Simulation summary

At the MACE-MPA-0 (machine-learned potential) level, rutile (titanium dioxide) (uniaxial strain ε = -2% along [001]) (remark: without LO-TO splitting) shows a highest phonon wavenumber at q = 0 (without LO–TO splitting) of 761 cm⁻¹. Measurements on unstrained TiO2 (rutile, P42/mnm) find a highest zone-centre phonon of 24.78 THz, or 826.6 cm⁻¹ (B2g mode, Raman scattering).
At the SevenNet-0 (machine-learned potential) level, CoPdNi (space group P3m1) shows a V/N of 13 A^3/atom.
According to PBE+D3, orthorhombic perovskite sodium magnesium fluoride has an electron effective mass of 0.53 mₑ.
At the DFT (PBE) level, MnP-type nickel germanide (uniaxial strain ε = -1.5% along [100]) shows a V/N of 14 A^3/atom. In experiments on unstrained NiGe (Pnma), the volume is 13.40 Å³/atom (diffraction).
According to PET-OMAD-S (machine-learned potential), Sc5AlN6 (space group C2/m) (ε_biax = -0.8% in the (001) plane) has a V/N of 11 A^3/atom.
According to DFT (PBE), ordered SnSe0.5Te0.5 (space group R-3m) has a V/N of 31 A^3/atom.
According to DFT (PBE), Sc2O2Se (space group I4/mmm) has a wavenumber of the lowest-lying optical phonon at the Brillouin zone centre (negative if imaginary) of -29.37 cm⁻¹.
At the r2SCAN+rVV10 level, cubic molybdenum hexafluoride (remark: doubtful) shows a hole eff. mass (directional harmonic avg.) of 7.641 mₑ.
According to DFT (PBEsol), Pt3PdGeSi3 (space group Pm) (+2% uniaxial strain along [010]) has a near-Fermi-level density of states (DOS, window half-width ≈ 0.2 eV) of 0.238 states/eV per atom, an energy relative to the unstrained structure of 2.414 meV atom⁻¹ and a uniaxial stress (+ tensile, − compressive) of 2.566 GPa.
According to PBE+U, K2MgMnF6 (space group P4/mmm) has a lattice constant a of 4.163 angstrom and a unit-cell edge length c of 8.307 angstrom.
At the DFT (PBE) level, Mo4Mn9As (space group P63/mmc) shows a largest local magnetic moment (spin contribution) of 2.850 μ_B.
At the rev-vdW-DF2 level, 1T-tantalum diselenide shows a wavenumber of the lowest-lying optical phonon at the Brillouin zone centre (negative if imaginary) of 147.5 cm⁻¹.
According to rigid-ion Morse (force field), GeSi2O6 (space group C222) (ε_biax = -3% in the (001) plane) has a V/N of 15 A^3/atom.
At the PBE+D3(BJ) level, GaB5N3Sb3 (space group C2) (at 3 GPa) shows a lattice constant a of 8.821 angstrom, a b of 5.038 angstrom, a unit-cell edge length c of 9.122 angstrom, a ρ_calc of 4.432 g/cc, a mean nearest-neighbor separation of 1.691 angstrom and a min. B–1NN distance of 1.379 angstrom.
At the MS2 level, ordered GaP0.875As0.125 (space group Cm) (in the unit cell of In8P7As) shows a theoretical electronic band gap of 0.3 eV.
At the DFT (PBEsol) level, In5Al2N7 (space group C2) shows a min. In–1NN distance of 2.137 angstrom and a longest In–X distance (X = first-shell neighbor) of 2.175 angstrom.
According to DFT (PBE), Fe2OF3 (space group Cmcm) (ε_biax = -1% in the (001) plane) (remark: not the ground state) has a V/N of 12 A^3/atom.
According to PET-OMat-S (machine-learned potential), HfNiSi2 (space group Pmn21) has a bulk modulus of 146 GPa.
According to DFT (PBE), a sheet of CuO (on the lattice of SnO) has a near-Fermi-level density of states (DOS, window half-width ≈ 0.2 eV) of 0.471 states/eV per atom.
At the DFT (PBE) level, zinc blende mercury selenide (space group F-43m) (ε_biax = +1.2% in the (111) plane) shows a lattice constant a of 6.291 angstrom, a ρ_calc of 7.461 g/cc, a mean nearest-neighbor separation of 2.716 angstrom, a min. Hg–1NN distance of 2.716 angstrom, a longest Hg–X distance (X = first-shell neighbor) of 2.727 angstrom and an ε⊥ (normal to the (111) plane) of -0.960 %. Experimentally, unstrained HgSe (sphalerite, F-43m) has a density of 8.25 g/cm³. Experimentally, unstrained HgSe (zinc blende, F-43m) has a = 6.07 Å (300 K).
According to DFT-LDA, CoPdCuIn (space group F-43m) has a V/N of 13 A^3/atom.
At the DFT (PBE) level, AuCuSn2 (space group P-3m1) (-1.5% uniaxial strain along [1-100]) shows a V/N of 21 A^3/atom.
According to DFT (PBEsol), Ga2B3N3As2 (space group Cm) (at 4 GPa) has a theoretical lowest direct bandgap of 1.036 eV.
According to r2SCAN+D3(BJ), CsKTeCl6 (space group F-43m) (ε_biax = +3% in the (111) plane) has a hole eff. mass (directional harmonic avg.) of 2.518 mₑ.
According to DFT (PBEsol), rock salt hafnium carbide (space group Fm-3m) has a near-Fermi-level density of states (DOS, window half-width ≈ 0.2 eV) of 0.142 states/eV per atom, a Voigt–Reuss–Hill shear modulus of 194.5 GPa, a VRH-averaged elastic modulus E of 465.0 GPa, a stiffness matrix element C11 of 553.6 GPa, a stiffness matrix element C12 of 104.9 GPa and a stiffness matrix element C44 of 176.8 GPa. In experiments on it, the shear modulus is 182 GPa (NaCl type, 298 K, sample density 11.94 g/cm3, not fully dense), the Young's modulus is 460 GPa, the C11 is 500 GPa, the C12 is 114 GPa (B1 NaCl, 298 K) and the C44 is 180 GPa.
According to DFT (PBE), Mn2PF (space group R-3m) has an enthalpy of formation of -0.7 eV per atom.
At the MACE-MPA-0 (machine-learned potential) level, Rh2CoPtAl4 (space group Cmmm) shows a Voigt–Reuss–Hill shear modulus of 76.02 GPa, a VRH-averaged elastic modulus E of 201.9 GPa, a VRH Poisson's ratio of 0.328, a polycrystalline longitudinal sound velocity of 5.794 km/s, a transverse wave speed cT in a polycrystalline solid of 2.932 km/s and a θD from the mean sound velocity of 412.7 K.
At the DFT (PBEsol) level, α-quartz silica (remark: doubtful: it includes the strain energy of another functional's geometry) shows an enthalpy of formation of -2.9 eV per atom. Measurements on SiO2 (P3121) find a formation enthalpy of -3.146 eV/atom (alpha quartz, single crystal, 298.15 K).
According to PET-MAD-S 1.6 (machine-learned potential), ordered Hf0.5Ti0.5Ge0.5Si0.5O4 (space group I-4m2) (at 10 GPa) has a V/N of 10 A^3/atom.
At the DFT (PBEsol) level, aluminum tantalate (space group C2/m) (ε_biax = -1.2% in the (001) plane) shows a lattice constant a of 12.02 angstrom, a b of 3.740 angstrom, a unit-cell edge length c of 6.499 angstrom, a ρ_calc of 6.486 g/cc, a mean nearest-neighbor separation of 1.856 angstrom and a min. O–1NN distance of 1.814 angstrom. Experiment gives AlTaO4 (C2/m) a = 12.135, b = 3.776, c = 6.449 Å (database entry for the structure in Z. Anorg. Allg. Chem. 596, on the paper's own axes). Experiment gives unstrained AlTaO4 (alumotantite, Pbcn) a density of 7.47 g/cm³.
According to DFT (PBEsol), ordered Hf0.25Zr0.5Ti0.25O2 (space group Cmm2) has an enthalpy of formation of -3.4 eV per atom.
According to DFT-LDA, Zn3PbO4 (space group R3m) has an electron effective mass of 0.18 mₑ.